Calculations on SnTiVN<sub>4</sub> (Cmc2<sub>1</sub>) with GFN1-xTB (tight binding) (remark: doubtful: it relaxed to a cell whose proportions differ from the given one's by over 8%) yield a lowest optical phonon at the zone centre (negative if imaginary) of -87.04 cm⁻¹.
Calculations on Ni3Sn2In (Cmcm) with r²SCAN yield a density of 8.542 g/cm³, a mean distance to the nearest neighbour of 2.566 Å, a lattice constant a of 11.89 Å, a lattice constant b of 6.843 Å, a lattice constant c of 5.049 Å and a mean distance from the In site to its 6 nearest neighbours of 2.646 Å.
With HSE06, we obtain for MgZrSc<sub>5</sub>Sn (Amm2) a volume of 23.4 Å³ per atom.
Calculations on C<sub>4</sub>H<sub>12</sub>Br<sub>6</sub>O<sub>4</sub>Ta<sub>2</sub> (P-1) (at 0.5 GPa) with r²SCAN+D3(BJ) yield a calculated band gap of 2.82 eV.
Calculations on Lu<sub>2</sub>ScAlO<sub>6</sub> (C2/m) with WC yield a hole mass (harmonic mean over directions) of 1.188 m_e.
Calculations on Ga<sub>2</sub>Al<sub>4</sub>N<sub>3</sub>As<sub>3</sub> (P3m1) with HSE06 yield a density of states within about 0.4 eV of the Fermi level of 0.042 states/eV per atom.
Calculations on VReSe<sub>2</sub>Te<sub>2</sub> (P-6m2) with rev-vdW-DF2 yield a calculated band gap of 0.00 eV.
Calculations on TiPtNi<sub>2</sub>Si<sub>4</sub> (Pm) with PET-OMat-S (machine-learned potential) yield an energy of formation of -0.48 eV per atom.
Calculations on B20 PtAl (P213) with SCAN yield a density of states within about 0.2 eV of the Fermi level of 0.173 states/eV per atom.
Calculations on L10 CoPt (P4/mmm) (+3% biaxial strain in the (001) plane) with GGA-PBEsol yield a lattice constant a of 2.736 Å, a lattice constant c of 3.537 Å, a density of 15.93 g/cm³, a mean distance to the nearest neighbour of 2.621 Å, a shortest distance from Pt to its first shell of neighbours of 2.621 Å and a longest distance from Pt to its first shell of neighbours of 2.736 Å. As measured, unstrained CoPt (P4/mmm) has a = 2.691, c = 3.684 Å (diffraction). As measured, unstrained CoPt (phase not stated) has a density of 15.7 g/cm³ (X-ray density).
With SOGGA11-X, we obtain for Si5Ge6C (P3m1) (-0.75% uniaxial strain along [0001]) (remark: doubtful) a calculated band gap of 0.82 eV.
With TM, we obtain for PbSn<sub>2</sub>HgSe<sub>4</sub> (Imma) (Imma order with 62% unlike pairs) a calculated band gap of 0.00 eV.